First-principles data

PBEsol gives an atomically thin sheet of ZrSn₃S₈ (biaxially strained in plane by +1.2%) an ionization potential of 6.65 eV. revTPSS gives ordered NbMoGe₁.₅Si₂.₅ (No. 38) a DOS near EF (about ±0.4 eV) of 0.298 states/eV per atom. PBE gives WCoSi₂ (No. 123) (remark: without LO-TO splitting) a top zone-centre optical mode of 343 cm-1. HSE06@PBE gives ordered In₀.₅Ga₀.₅N (No. 115) (-1% uniaxial deformation along [100]) a calculated bandgap energy of 1.12 eV. When In0.5Ga0.5N (alloy, wurtzite, P63mc) is measured, the band gap is 1.75 eV (film, 295 K, optical absorption).